GFN1-xTB (tight binding) gives GaInP$_2$ in P3m1 (applied [11$\bar{2}$0]–[1$\bar{1}$00] shear of +3%) a lowest ω$_{opt}$(Γ) (< 0 if imaginary) of 53.64 1/cm. MACE-MPA-0 (machine-learned potential) predicts that Fe$_3$VN in Pm$\bar{3}$m has a ΔH$_f$ of -0.16 eV/atom. PET-OMat-S (machine-learned potential) gives TlGa2Sb3 in I-4m2 an elastic stiffness c44 of 27.47 GPa. r²SCAN+rVV10 gives Al$_4$PAs$_3$ in Amm2 a cell volume per atom of 22.1 Å³ per atom. DFT-PBE predicts that Ru$_2$NbTi in P4/mmm (biaxially strained by +1% in the (001) plane) has an average DOS within approximately ±0.2 eV of the Fermi level of 0.969 states/eV per atom, a mean Fermi velocity ⟨v$_F$⟩ of 3.244 10⁵ m/s, an E(ε) − E(0) of 2.164 meV per atom and a mean in-plane stress σ$_∥$ (positive = tensile) of 2.463 GPa. DFT-PBE predicts that dicalcium nitride hydride in P$\bar{3}$m1 has a ΔH$_f$ of -0.73 eV/atom. PET-OMat-S (machine-learned potential) gives PbVN2F2 in Pm a lowest ω$_{opt}$(Γ) (< 0 if imaginary) of -86.25 1/cm. PET-OMAD-S (machine-learned potential) predicts that Zr$_2$CN in P$\bar{3}$m1 has a cell volume per atom of 12.3 Å³ per atom. PET-OMAD-S (machine-learned potential) predicts that GaIn$_3$Sb$_3$As in Amm2 has a compression modulus of 44 GPa. MACE-MPA-0 (machine-learned potential) predicts that Hg6S2Se3Te in P3m1 (remark: without LO-TO splitting) has a highest Γ-point phonon frequency of 227 1/cm. DFT (LDA) predicts that α-titanium has a cell volume per atom of 16.2 Å³ per atom. Measurements on it find a volume of 17.66 Å³/atom (diffraction). DFT (r2SCAN) gives LiO$_3$Cl in Pnma a harmonic average of the effective mass of holes over crystal directions of 2.328 mₑ. DFT (LDA) gives Zn$_3$Cu$_2$O$_5$ in R3m (at the lattice parameters of Cd$_2$Zn$_3$O$_5$) a theoretical electronic band gap of 0.00 eV. DFT (r2SCAN) predicts that MnIr2Au in Pmm2 (remark: not the ground state) has a net magnetic moment μ of 0.81 Bohr magnetons per atom. PET-OMAD-S (machine-learned potential) predicts that ZnAu$_2$SiS$_4$ in I$\bar{4}$2m (at a pressure of 4 GPa) has a cell volume per atom of 19.2 Å³ per atom. PBE+U gives Mn$_5$CaO$_8$ in C2 a net magnetic moment μ of 0.36 Bohr magnetons per atom.